Simulation summary

| crystal | symmetry | system | measured | method | result |
|---|---|---|---|---|---|
| orthorhombic Cs2 Mn1 S2 | Ibam, no. 72 | - | - | r²SCAN | net spin moment 0.00 μB/atom |
| monoclinic As3 Li5 Ti1(001) surface | P2_1/c, no. 14 | terminated at a different atomic plane | - | r²SCAN | surface energy 0.67 J/m² |
| rhombohedral tellurium(VI) fluoride (TeF6) | R-3, no. 148 | - | - | r2SCAN+rVV10 | bulk modulus 14 GPa |
| cubic Ba1 Mo2 O6 Sr1(221) surface | Fm-3m, no. 225 | - | - | r²SCAN | surface energy 1.55 J/m² |
| orthorhombic Al1 Se3 Y1 | Ama2, no. 40 | - | - | r2SCAN+rVV10 | formation energy -1.56 eV/atom |
| orthorhombic Al2 In1 P3 | Imm2, no. 44 | - | - | r²SCAN | formation energy -0.62 eV/atom |
| monoclinic Pt1 Si2 Y2 | C2/m, no. 12 | - | - | the RPA on formation and cohesion (on r2SCAN's orbitals) | RPA cohesive energy 5.70 eV/atom; RPA formation energy -1.091 eV/atom |
| orthorhombic vanadium hemicarbide (V2C) | Pbcn, no. 60 | - | - | r²SCAN | elastic shear modulus 125 GPa; Young's modulus of elasticity 324 GPa |
| LuVO3 perovskite | - | - | - | r2SCAN+U | formation energy -3.25 eV/atom |
| monoclinic Cu2 Mg1 Se3 Si1 Te1 | Cm, no. 8 | compare: mixture | - | BEEF-vdW against the same mixture relaxed again | formation energy from competing phases (BEEF-vdW) 51 meV atom⁻¹ |
| zirconium sulfocarbide MAX phase | P6_3/mmc, no. 194 | compare: mixture | volume = 15.12 Å³/atom (diffraction) | PBEsol | PBEsol equilibrium volume 15.03 Å³ per atom; formation energy calculated with the PBEsol functional -1.490 eV/atom |
| double perovskite NaBa2IO6 | - | - | - | diffusion Monte Carlo on cohesion (with LDA's fixed nodes, against r2SCAN) | ΔE_coh (DMC − DFT) -0.14 eV/atom |
| orthorhombic B1 Cl1 N2 Sr2 | Pnma, no. 62 | - | - | HSE06 | calculated band gap E_g 3.89 eV |
| filled skutterudite LaRu4Sb12 | - | - | - | r2SCAN+DMFT at 600 K with a fixed double counting | magnetic-ion contribution to the states at the poorer edge of the DMFT gap (0 if there is no gap or a wide band sets it) 0.00 % |
| V2RuPt | Cmmm | - | - | PBEsol | net spin moment 0.00 μB/atom |
| alpha-MnMoO4 | C2/m | - | - | HSE06 | net spin moment 0.00 μB/atom |